Simulation summary

compound & space group & system & functional & result & experiment \\
\hline
CsPSO$_6$ & P2$_1$/m & - & r2SCAN+rVV10 & magnetic moment 0.00 μ_B/atom & - \\
Ra$_3$PbO$_5$ & P4/ncc & - & r²SCAN & cell volume per atom 21.1 Å³ per atom & - \\
TlVCl$_3$ & P6$_3$/mmc & - & r²SCAN & cell volume per atom 25.0 Å³ per atom & - \\
TiVSe$_2$I$_2$ & Imm2 & - & r2SCAN+rVV10 & magnetic moment 0.50 μ_B/atom & - \\
CdFeF$_4$ & I4$_1$ & - & r2SCAN+U & magnetic moment 0.00 μ_B/atom & - \\
NaLiMn3As3 & R3m & - & r²SCAN & ΔE$_f$ -0.56 eV/atom & - \\
ScRu$_2$Si$_2$ & I4/mmm & - & r²SCAN & density 6.43 g/cm3; E$_{hull}$ (compound itself excluded from the hull) 26 meV per atom; cohesive energy per atom 6.04 eV/atom; N(E$_F$) 0.48 per eV per atom & - \\
YAcSeS$_2$ & Cmc2$_1$ & - & r2SCAN+rVV10 & magnetic moment 0.00 μ_B/atom & - \\
Co$_2$(PO$_4$)F & C2/m & - & r2SCAN+U & transport spin polarization for the optimal current direction 0.0 %; largest altermagnetic band splitting 0.00 eV; mean altermagnetic spin-splitting energy ⟨ΔE⟩ 0.000 eV; altermagnetic (AM) stabilisation energy ΔE = min(E$_{non}$-AM) − min(E$_{AM}$) -4.1 meV per magnetic atom & - \\
BaMg$_2$Bi$_2$ & P$\bar{3}$m1 & - & r2SCANh & cell volume per atom 34.1 Å³ per atom & volume 33.63 Å³/atom (diffraction) \\
Li$_4$PrZnSb$_3$ & R3m & element: Li & the filling of voids (a learned potential's choice of filling) & inserted Li per f.u. 1 & - \\
ThGeS & I4/mmm & - & r²SCAN & magnetic moment 0.00 μ_B/atom & - \\
LaHg$_3$ & P6$_3$/mmc & - & r²SCAN & cell volume per atom 26.0 Å³ per atom & - \\
Mn$_3$Ni$_5$Be$_8$ & I4/mmm & - & r2SCAN+rVV10 & ΔE$_f$ -0.32 eV/atom & - \\
Fe1 O7 Sn1 Y2 & #12 & double counting: following, kelvin: 1200 & PBEsol+DMFT at 1200 K, paramagnetic & E$_g$ (DMFT, paramagnetic) 1.0 eV; largest long-lived local moment along one axis in paramagnetic DMFT 4.5 μ_B; maximum root-mean-square z component of the instantaneous local moment in DMFT 4.59 μ_B & - \\
Hf$_5$Zr$_4$C & P6$_3$/mmc & non-spin-polarized & r²SCAN & cell volume per atom 21.1 Å³ per atom & - \\
ordered Rb$_{0.6}$K$_{1.4}$S & C2 & - & r²SCAN & ΔE$_f$ -1.24 eV/atom & - \\
VCoGe & Pnma & non-spin-polarized & r²SCAN & ΔE$_f$ -0.24 eV/atom & - \\
Na$_2$PtP & P6$_3$/mmc & - & r²SCAN & density 6.02 g/cm3 & - \\
B4 Ni3 Ru1 Tm1 & #31 & - & GGA-PBE & bulk modulus 219 GPa & - \\
Ba$_2$CoPtO$_6$ & P$\bar{3}$m1 & - & r2SCAN+U & ΔE$_f$ -1.87 eV/atom & - \\
TlAu$_3$Se$_2$ & P$\bar{3}$m1 & - & r2SCAN+rVV10 & magnetic moment 0.00 μ_B/atom & - \\
Tl$_2$Ca$_2$SnS$_4$ & P$\bar{3}$m1 & - & r2SCAN+rVV10 & density 5.25 g/cm3; E$_{hull}$ (compound itself excluded from the hull) 53 meV per atom; cohesive energy per atom 4.08 eV/atom & - \\
BaSrTh$_2$O$_6$ & P2$_1$/m & compare: mixture & GGA-PBEsol & PBEsol equilibrium volume 17.24 Å³ per atom; PBEsol formation energy -3.404 eV/atom & - \\